Ca2LaO6Ta [R-3], +1.6% biaxial (0001) strain at constant perpendicular cell length by PBE0 -> calculated bandgap 5.88 eV
Pt6ZnGa [Cmmm] by HSE -> calculated bandgap 0.00 eV
SrTiP2O8 [C2/m], on the lattice of SrHfP2O8 by SOGGA -> calculated bandgap 2.48 eV [measured: unstrained SrTiP2O8 (phase not stated): optical gap 3.6 eV (UV absorption edge, UV-Vis absorption)]
AsCa2PS6 [R3] by rev-vdW-DF2 -> calculated bandgap 2.14 eV
In2S2Se2Zn [P1], P = 4 GPa by SCAN0 -> calculated bandgap 3.16 eV
Li2O [P4_2/mnm], initialized in the P42/mnm phase by HSE -> calculated bandgap 5.10 eV [measured: Li2O (Fm-3m): band gap 8.0 eV]
Br5NiRb2 [I4mm] by PBE0 (remark: doubtful: the step to a band edge, which was taken from another method's bands, may not hold here) -> calculated bandgap 1.69 eV
Cu2HgSSe3Ti [Cm], +1.5% shear deformation between [001] and [010] by HSE -> calculated bandgap 1.02 eV
PdRh2Zn3 [P4/mmm], (100) plane strained biaxially by -0.5% by r²SCAN -> calculated bandgap 0.00 eV
Rb4HClBr2 [P2/m], on the lattice of K4HClBr2 by SOGGA -> calculated bandgap 3.84 eV
ordered Sr0.75Ca0.25Ag2 [Cm] by HSE -> calculated bandgap 0.00 eV
ScIn2AlN4 [R-3m] by HSE12 -> calculated bandgap 3.30 eV
ordered Mg0.75Zn0.25O [C2/m], (100) plane strained biaxially by +1.5% by HSEsol -> calculated bandgap 4.86 eV
CaMo2O5 [P2_1/m], (100) plane strained biaxially by +3% by TM -> calculated bandgap 0.00 eV
LuMgNO [P4/mmm] by r2SCAN50 -> calculated bandgap 5.03 eV
ordered In0.25Ga0.75As [Pm] by N12-SX -> calculated bandgap 0.88 eV [measured: In0.25Ga0.75As (alloy, F-43m): band gap 1.18 eV (film, strained on GaAs, optical measurement)]